Calculated properties

Ti6PtSn2 (space group P-62m) by DFT-PBEsol => volume 17.7 Å³ per atom
cubic MgLuScIn (space group F-43m) by DFT-PBEsol => volume 22.8 Å³ per atom
rock-salt strontium oxide (space group Fm-3m), uniaxially strained by +2.25% along [001] by PET-OMat-S (machine-learned potential) => volume 17.8 Å³ per atom; vs observed: unstrained SrO (Fm-3m): volume = 14.99 Å³/atom (diffraction)
Al2CF2 (space group P-3m1) by DFT-r2SCAN => volume 10.6 Å³ per atom
hcp zinc (space group P63/mmc), input structure: Cmcm, No. 63 by MS1 => volume 14.4 Å³ per atom; vs observed: volume = 15.21 Å³/atom (diffraction)
tetragonal copper zinc germanium selenide (space group I-4) by DFT-r2SCAN => volume 21.8 Å³ per atom; vs observed: Cu2ZnGeSe4 (I-42m): volume = 21.73 Å³/atom (diffraction)
kesterite Cu2ZnSnSe4 (space group I-4), -3% uniaxial strain along [001] by PET-OMAD-S (machine-learned potential) => volume 22.5 Å³ per atom; vs observed: unstrained Cu2ZnSnSe4 (I-42m): volume = 22.93 Å³/atom (diffraction)
Au2CdGeS3Se (space group Cm) by DFT-PBEsol => volume 22.5 Å³ per atom
trigonal HfSnS4 (space group P-3m1), biaxially strained by +1% in the (0001) plane by r2SCAN+D3(BJ) => volume 22.9 Å³ per atom
orthorhombic CClN (space group Pmmn), P = 1.5 GPa by r2SCAN+D3(BJ) => volume 17.4 Å³ per atom; vs observed: CClN (Pmmn) at ambient pressure: volume = 21.63 Å³/atom (diffraction)
trigonal cupric oxide (space group P3m1) by DFT-r2SCAN (remark: doubtful: a missing or small moment may come from starting with too little spin, or none) => volume 11.1 Å³ per atom; vs observed: CuO (C2/c): volume = 10.13 Å³/atom (diffraction)
trigonal Sr3NbSn2O9 (space group P-3m1) by MACE-MPA-0 (machine-learned potential) => volume 13.9 Å³ per atom